[r2SCAN+SOC] U3Si (I4/mcm): density of states within about 0.2 eV of the Fermi level = 1.970 states/eV per atom, energy relative to the Pm-3m structure = -30.48 meV/atom
[DFT-r2SCAN] Ni3O (P6322), lattice parameters set to Ni3N values: net moment = 0.68 μB per atom
[DFT-r2SCAN] SrPt2Zn3 (C2/m): volume = 19.5 Å³ per atom
[DFT-PBEsol] CaZnV2O7 (C2) (remark: without LO-TO splitting): top optical phonon = 897 cm⁻¹
[WC] Au2SiSe3 (Cmc21): mean electron mass = 0.39 electron masses
[optB86b-vdW] InAlTe2 (Cm) (remark: doubtful: it includes the strain energy of another functional's geometry): energy of formation = -0.35 eV per atom
[DFT-PBEsol] TaNbAs2 (Imm2), under biaxial strain of +1.2% in the (001) plane: energy relative to the unstrained cell = 4.888 meV/atom, mean in-plane stress, positive in tension = 4.000 GPa
[DFT-PBEsol] YTaN2O (P4mm) (remark: doubtful: it relaxed to a cell whose proportions differ from the given one's by over 8%): computed band gap = 0.97 eV [measured: YTaN2O (alloy, Pnma): band gap 2.1 eV (diffuse reflectance)]
[optPBE-vdW] InGa2Se3 (C2/m): energy of formation = -0.53 eV per atom
[vdW-DF-C09] CF4 (C2/c): volume = 11.5 Å³ per atom [measured: volume 13.32 Å³/atom (diffraction)]
[PET-MAD-S 1.6 (machine-learned potential)] Nb3MoC4 (R-3m): bulk modulus = 253 GPa
[PET-OMat-S (machine-learned potential)] Pd7Si (Fm-3m) (remark: without LO-TO splitting): top optical phonon = 239 cm⁻¹
[DFT-PBEsol] Sc2CoGa (P4/mmm): magnetocrystalline anisotropy per volume (positive for an easy axis) = 0.018 MJ/m³, orbital moment of the most magnetic element = 0.035 μB, Poisson's ratio (Hill average) = 0.289, longitudinal speed of sound in a polycrystal = 5.517 km/s, transverse speed of sound in a polycrystal = 3.005 km/s, elastic Debye temperature = 392.1 K
[HSE06+D3(BJ)] C2Br3N (P21/c), under 1.5 GPa: computed smallest direct gap = 4.446 eV
[r2SCAN+D3(BJ)] CuSn2Zn3O6 (P4mm): energy of formation = -1.14 eV per atom
[N12] cobalt antimonate (CoSb2O6) (P-31m): shear modulus (Hill average) = 60.19 GPa, Young's modulus (Hill average) = 158.3 GPa, elastic constant C11 = 302.7 GPa, elastic constant C12 = 155.7 GPa, elastic constant C13 = 76.01 GPa, elastic constant C33 = 163.8 GPa
[DFT-r2SCAN] Nb5CrMn6 (Immm): volume = 13.7 Å³ per atom
[HSE06+D3(BJ)] HfZrSeTe5 (Pm) (remark: doubtful: it includes the strain energy of another functional's geometry): energy of formation = -0.87 eV per atom
[evGW@r2SCAN] ZnInGaSe3Te (P1), P1 order with 100% unlike pairs: computed band gap = 2.34 eV
[PET-MAD-S 1.6 (machine-learned potential)] Li2Se2SbPS2 (Pm): lowest optical phonon at the zone centre (negative if imaginary) = 16.67 cm⁻¹
[HSE06+D3] krypton (Kr) (P63/mmc): computed band gap = 8.65 eV [measured: Kr (solid, Fm-3m): band gap 11.6 eV (single crystal)]
[HSE06+D3] silicon monotelluride (SiTe) (C2): lattice constant a = 8.740 Å, lattice constant b = 4.069 Å, lattice constant c = 7.420 Å, density = 4.156 g/cm³, mean distance to the nearest neighbour = 2.450 Å, β of the conventional cell = 109.5 °
[DFT-HSE06] RbBrCl2 (R-3m), under biaxial strain of +2% in the (0001) plane: strain normal to the (0001) plane = -0.676 %
[rev-vdW-DF2] GeS2 (P63/mmc): energy of formation = -0.02 eV per atom [measured: GeS2 (P21/c): formation enthalpy -125 kJ/mol, or -0.431 eV per atom (at 298 K, by fluorine bomb calorimetry)]